| compound | space group | system | method | remark | result | measured |
|---|---|---|---|---|---|---|
| perovskite manganese(II) titanate | - | (001) surface plane, d<sub>slab</sub> = 10.2 Å | SOGGA | not the ground state | maximum local spin moment 4.407 μ_B | - |
| hexagonal Pd<sub>2</sub>Sn<sub>3</sub> intermetallic | P6<sub>3</sub>/mmc | (0001) surface plane, d<sub>slab</sub> = 19.5 Å | DFT-PBEsol | - | work function φ 4.01 eV | - |
| orthorhombic Au<sub>2</sub>Ag<sub>7</sub>Sn<sub>3</sub> intermetallic | Amm2 | Ga at the Sn position (Ga<sub>Sn</sub>) (next to 6 Ag and 6 Sn), 1-in-9 replacement | DFT (r2SCAN) | doubtful | substitution energy -0.43 eV | - |
| tetragonal HgCd<sub>2</sub> intermetallic | I4/mmm | (001) surface plane, d<sub>slab</sub> = 8.7 Å | DFT (LDA) | - | work function φ 4.20 eV | - |
| Mo2SSeTe2 | - | neutral molybdenum-site vacancy (V_Mo) (next to 1 S, 2 Se and 3 Te) in a sheet, 36-atom host supercell | r2SCAN+D3(BJ) | doubtful | E<sub>vac</sub> − E<sub>CBM</sub> 4.81 eV | - |
| tetragonal TaIr<sub>2</sub>Ga intermetallic | I4/mmm | - | DFT-PBEsol | - | lowest optical-branch frequency at the BZ center (negative for an imaginary mode) 111.5 cm-1 | - |
| pentlandite FeCo<sub>8</sub>S<sub>8</sub> | - | neutral S-site vacancy (V<sub>S</sub>) (5-fold site), supercell of 34 atoms | DFT-PBEsol | - | N(E) within ~0.4 eV of E<sub>F</sub> 0.726 states/eV per atom; spin polarization around the Fermi energy -6.41 %; maximum local spin moment 0.286 μ_B | - |
| ZnAs2 | P43212 | - | DFT-PBEsol | - | V/N 23.0 A^3/atom | ZnAs2 (P21/c): volume = 23.29 Å³/atom (diffraction) |
| monoclinic Pb<sub>3</sub>SnS<sub>4</sub> (lead tin sulfide) | P2<sub>1</sub>/m | (010) surface plane, d<sub>slab</sub> = 6.2 Å | hybrid DFT (HSE06) | - | E<sub>vac</sub> − E<sub>CBM</sub> 3.56 eV | - |
| monoclinic CaNi<sub>4</sub>Al<sub>8</sub> intermetallic | C2/m | neutral interstitial H atom (H<sub>i</sub>), supercell of 26 atoms | r2SCAN+rVV10 | - | N(E) within ~0.4 eV of E<sub>F</sub> 0.295 states/eV per atom | - |
| tetragonal LaAuAl<sub>6</sub> intermetallic | P4/mmm | - | DFT (LDA) | doubtful: it includes the strain energy of another functional's geometry | E<sub>f</sub> -0.40 eV per atom | - |
| rhombohedral Ti<sub>2</sub>V<sub>2</sub>C<sub>3</sub>N | R-3m | Sn at the vanadium position (Sn<sub>V</sub>), 1-in-8 replacement | AM05 | - | N(E) within ~0.4 eV of E<sub>F</sub> 0.443 states/eV per atom | - |
| tetragonal VPt<sub>8</sub> intermetallic | I4/mmm | (110) surface plane, d<sub>slab</sub> = 17.6 Å | r2SCAN+D3(BJ)-ATM+SOC | - | N(E) within ~0.2 eV of E<sub>F</sub> 1.032 states/eV per atom | - |
| monoclinic In<sub>5</sub>GaAs<sub>2</sub>Sb<sub>4</sub> | C2 | - | PET-MAD-S 1.6+D3(BJ) (machine-learned potential) | without LO-TO splitting | highest-frequency Γ mode without LO–TO splitting 221 cm-1 | - |
| Sr7Ca3 | P-1 | (001) surface, 10.2 Å film | hybrid DFT (HSE06) | - | work function φ 2.73 eV | - |
| C15 TiCo<sub>2</sub> | Fd-3m | Ga at the Co position (Ga<sub>Co</sub>), doped with 6.25% gallium | AM05 | - | N(E) within ~0.4 eV of E<sub>F</sub> 1.376 states/eV per atom | - |
| cubic CoNiAs (cobalt nickel arsenide) | F-43m | - | DFT-PBEsol | - | V/N 12.7 A^3/atom | - |
| orthorhombic CrFeIr<sub>2</sub> intermetallic | Pmm2 | Mn at the Cr position (Mn<sub>Cr</sub>), 1-in-8 replacement | DFT (r2SCAN) | doubtful: the cells may be in different spin or electronic states, so their differences needn't come from the stated change | substitution energy -6.53 eV | - |
| HfTiS2Se2 | C2/m | neutral Ti-on-Hf antisite, 36-atom cell, from the pure elements | r2SCAN+D3(BJ) | - | ΔE<sub>f</sub> 0.89 eV | - |
| orthorhombic lithium peroxide | Pnma | (001) surface plane, d<sub>slab</sub> = 9.2 Å | hybrid DFT (HSE06) | - | surface formation energy 0.91 J m⁻² | - |
| PdAl | - | (110) film, about 10 Å thick | rMS-RPBEl | - | calculated VBM–CBM gap 0.00 eV | - |
| monoclinic Cd<sub>3</sub>Hg<sub>4</sub>ZnS<sub>8</sub> (cadmium mercury zinc sulfide) | Pm | - | hybrid DFT (HSE06) | - | calculated largest energy gap near the Fermi level 1.244 eV; calculated E<sub>gap</sub> (HOMO-LUMO) 1.244 eV | - |
| orthorhombic Hf<sub>2</sub>ZrRhAu<sub>2</sub>Al<sub>3</sub> | Amm2 | (010) surface plane, d<sub>slab</sub> = 17.4 Å | DFT (LDA) | doubtful: it includes the strain energy of another functional's geometry | surface formation energy 2.15 J m⁻² | - |
| tetragonal Fe<sub>4</sub>CoNi<sub>15</sub> intermetallic | P4/mmm | Al at the Fe position (Al<sub>Fe</sub>) (site 1 of 2), doped with 12.5% aluminum | DFT (r2SCAN) | - | length of lattice vector a 3.502 Å; unit-cell edge length c 17.64 Å; mean distance between the dopant and its 12 nearest neighbours 2.493 Å; relative change in volume per atom 0.209 % | - |